DFT results

crystal; symmetry; case; method; remark; result; measured
monoclinic Fe2RuNi2Cu intermetallic; C2, no. 5; -; DFT-HSE06; -; theoretical band gap 0.00 eV; -
CoSb2O3Br2; -; Pb substitutional on Sb (Pb_Sb) in a sheet, dopant: Pb, 25%; r2SCAN+rVV10; not the ground state; "total spin moment ms of the cell 7 μB; largest local magnetic moment (spin contribution) 2.772 μB"; -
Ga4NP2As; Cm; (010) surface, 5.6 Å film; r2SCAN+D4; -; IP 5.50 eV; -
hexagonal diamond silicon; -; -; LAK; -; "theoretical widest band gap in the vicinity of the Fermi level 1.008 eV; theoretical energy separation between the highest filled and lowest empty states 1.008 eV"; band gap 1.2 eV (4-layer polytype, optical transmission)
orthorhombic InAlPAs; I212121, no. 24; Sb substitutional on As (Sb_As), on 1 of 10 sublattice sites; DFT-HSE06; -; "theoretical widest band gap in the vicinity of the Fermi level 1.880 eV; theoretical energy separation between the highest filled and lowest empty states 1.880 eV"; -
trigonal calcium gold aluminum germanide Ca3AuAl3Ge2; P31m, no. 157; -; r2SCAN+SOC; -; density of states within about 0.4 eV of the Fermi energy 0.174 states/eV per atom; -
monoclinic Sc3As2Te; C2/m, no. 12; -; PET-MAD-S 1.6 (machine-learned potential); -; "GH 53.09 GPa; E_VRH 129.3 GPa; ν_VRH 0.218; vL (polycrystal) 5.343 km/s; isotropic aggregate VS 3.208 km/s; θD from elastic constants 376.4 K"; -
cubic NbVW2 intermetallic; F-43m, no. 216; -; r2SCAN-L; -; density of states within about 0.4 eV of the Fermi energy 0.901 states/eV per atom; -
orthorhombic magnesium orthosilicate (Mg2SiO4); Fddd, no. 70; -; AM05; -; theoretical min. direct gap 4.434 eV; Mg2SiO4 (forsterite, Pnma): optical gap 7.5 eV (single crystal, onset of absorption, possibly excitonic, band gap may be higher, optical transmission)
orthorhombic Au2Cu3Zn3 intermetallic; Pmmm, no. 47; -; DFT-HSE06; -; density of states within about 0.4 eV of the Fermi energy 0.225 states/eV per atom; -
Sc4Au3Sn; R-3m; (10-10) surface, 5.6 Å film; DFT-HSE06; -; density of states within about 0.2 eV of the Fermi energy 0.368 states/eV per atom; -
HfZrSe3; R-3; -; DFT (LDA); doubtful: it includes the strain energy of another functional's geometry; formation energy -1.37 eV/atom; -
AuCu3-type USn3(111) surface; -; 10.5 Å thick layer; DFT (LDA); "not the ground state; doubtful"; "spin polarization around the Fermi energy 58.17 %; largest local magnetic moment (spin contribution) 2.032 μB"; -
CuBiS2; R-3m; (11-20) surface, 4.2 Å film; DFT-HSE06; -; "mean NN distance 2.246 Å; film thickness measured between the outermost atomic centers 1.701 Å; minimum interatomic distance 2.150 Å"; -
Sr2SiO4; Fddd; (001) surface, 6.4 Å film; DFT-HSE06; -; theoretical min. direct gap 4.923 eV; -
hexagonal zirconium platinum silicide ZrPtSi; P-62m, no. 189; -; DFT-PBEsol; -; formation energy -1.18 eV/atom; -
monoclinic Cu4Zn2TiGeS8; Pm, no. 6; -; rVV10; doubtful; directional harmonic mean hole mass ⟨1/mh*⟩⁻¹ 1.018 m₀; -
Nb3Mo3CN5; P3m1; B substituting for C, 1 in 4; DFT-HSE06; -; density of states within about 0.4 eV of the Fermi energy 0.343 states/eV per atom; -
MgScAu2; Fm-3m; (110) surface, 14.0 Å film; DFT (LDA); -; work function Φ 4.08 eV; -
monoclinic TlHfSe2Cl(100) surface; P21/m, no. 11; 8.2 Å thick layer; r2SCAN+rVV10; -; theoretical min. direct gap 1.898 eV; -
tetragonal Ta3Nb4Mn intermetallic; P4/mmm, no. 123; (110) facet, 9.1 Å thick layer; DFT-PBEsol; -; density of states within about 0.2 eV of the Fermi energy 1.142 states/eV per atom; -
Ge3C2; I-4m2; In substituting for Ge (site 1 of 4), 3.33% In; DFT-r2SCAN; -; density of states within about 0.4 eV of the Fermi energy 0.080 states/eV per atom; -
BaMg5Au2; Immm; (100) surface, 10.8 Å film; DFT-PBEsol; -; density of states within about 0.2 eV of the Fermi energy 0.627 states/eV per atom; -
tetragonal beryllium zinc sulfide BeZnS2; I-42d, no. 122; -; r2SCAN+D3(BJ); -; directional harmonic mean hole mass ⟨1/mh*⟩⁻¹ 0.612 m₀; -
orthorhombic cesium tin fluoride (CsSnF3); Pnma, no. 62; (010) facet, 4.5 Å thick layer; DFT-PBEsol; -; surface energy γ 0.11 J m⁻²; -
rhombohedral ThOHCl; R-3m, no. 166; sheet, number of layers: 3; HSE06+D3(BJ); -; average electron effective mass 3.37 m₀; -
orthorhombic dimolybdenum nitride (Mo2N); Pmmn, no. 59; (100) facet, 4.3 Å thick layer; SevenNet-l3i5 (machine-learned potential); -; surface energy γ 1.98 J m⁻²; -
rhombohedral rhenium silver fluoride ReAgF6; R-3, no. 148; neutral native F interstitial (F_i), 32 atoms per supercell; DFT-PBEsol; -; "density of states within about 0.4 eV of the Fermi energy 0.453 states/eV per atom; spin polarization around the Fermi energy 99.09 %; total spin moment ms of the cell 7 μB; largest local magnetic moment (spin contribution) 1.039 μB"; -
hexagonal chromium nitride Cr3N(11-20) surface; P6322, no. 182; 6.9 Å thick layer; DFT-PBEsol; -; density of states within about 0.2 eV of the Fermi energy 0.986 states/eV per atom; -
PtZnIn; F-43m; (110) surface, 4.3 Å film; r2SCAN+SOC; -; work function Φ 4.48 eV; -
In5AlAs6; P31m; neutral As vacancy (site 3 of 3), 36-atom cell, from the pure elements; DFT-HSE06; doubtful: it includes the strain energy of another functional's geometry; defect formation enthalpy ΔHf 3.09 eV; -
BaTiO3; Amm2; Lu substituting for Ba, 25% Lu; vdW-DF-C09; -; "theoretical widest band gap in the vicinity of the Fermi level 2.268 eV; theoretical energy separation between the highest filled and lowest empty states 0.000 eV"; undoped BaTiO3 (P4mm): band gap 3.05 eV (approximate value)